DFT results

Q: What does r2SCAN+U give for TiF₂ (titanium difluoride) in No. 225?
A: The ΔH_f is -3.37 eV per atom.

Q: What does r2SCAN+rVV10 give for PdPt₂I₆ in No. 2?
A: The ΔH_f is -0.17 eV per atom.

Q: What does r²SCAN give for YPtGe in No. 62?
A: The ΔH_f is -1.23 eV per atom.

Task: estimate the r²SCAN result for RbPbF₃ (rubidium lead fluoride) in No. 14.
Answer: ΔH_f -2.66 eV per atom

Task: estimate the r²SCAN result for SrCu₂GeSe₄ in No. 40.
Answer: ΔH_f -0.82 eV per atom

Task: estimate the r2SCAN+U result for LiNiO2 in P21/c.
Answer: ΔH_f -1.51 eV per atom
As measured, LiNiO2 (R-3m) has a formation enthalpy of -593.2 kJ/mol, or -1.537 eV/atom (powder, 298 K, high-temperature oxide melt drop solution calorimetry).

Task: estimate the r²SCAN result for CuGaSi₂As₄ in No. 31.
Answer: ΔH_f -0.18 eV per atom

Q: What does rev-vdW-DF2 give for RbSnF₃ in No. 11?
A: The ΔH_f is -2.61 eV per atom.

Q: What does r2SCAN+rVV10 give for CaBiO₂I in No. 63?
A: The ΔH_f is -2.04 eV per atom.

Task: estimate the r2SCAN+rVV10 result for TlAuS₂ in No. 14.
Answer: ΔH_f -0.22 eV per atom

Q: What does r2SCAN+rVV10 give for Cs₂LiScCl₆ in No. 166?
A: The ΔH_f is -2.47 eV per atom.

Task: estimate the r²SCAN result for K2NiF4-type Sr₂CrO₄.
Answer: ΔH_f -2.81 eV per atom

Q: What does r²SCAN give for GdMnAu2 in Fm-3m?
A: The ΔH_f is -0.58 eV per atom.

Task: estimate the r2SCAN+U+rVV10 result for W₃Mo₂Cl₁₅ in No. 148.
Answer: ΔH_f -1.17 eV per atom

Task: estimate the PBEsol result for K₂CN₂ (potassium carbodiimide) in No. 12.
Answer: ΔH_f -0.51 eV per atom

Q: What does r²SCAN give for Ni₉Ga₇ in No. 139?
A: The ΔH_f is -0.36 eV per atom.

Task: estimate the r²SCAN result for SrLu₂Ga₂O₇ in No. 139.
Answer: ΔH_f -2.93 eV per atom

Task: estimate the r2SCANh result for NaBi₃O₄Cl₂ in No. 38.
Answer: ΔH_f -1.50 eV per atom

Task: estimate the r2SCAN+rVV10 result for SiS₂ (silicon disulfide) in No. 152.
Answer: ΔH_f -0.63 eV per atom
In experiments on SiS2 (Ibam), the formation enthalpy is -250 kJ/mol, or -0.88 eV/atom (298 K, thermochemical tables).

Q: What does PBE give for V₃Cr₂C₂H₄ in No. 139 (ISPIN = 1)?
A: The ΔH_f is -0.21 eV per atom.

Task: estimate the r²SCAN result for SrCaHf2O6 in R3.
Answer: ΔH_f -3.59 eV per atom

Q: What does r2SCAN+rVV10 give for RbBeAs in No. 12?
A: The ΔH_f is -0.56 eV per atom.

Task: estimate the r²SCAN result for FeTiTe₂ in No. 164.
Answer: ΔH_f -0.39 eV per atom

Task: estimate the r²SCAN result for Eu3Al2P4 in C2/c.
Answer: ΔH_f -1.20 eV per atom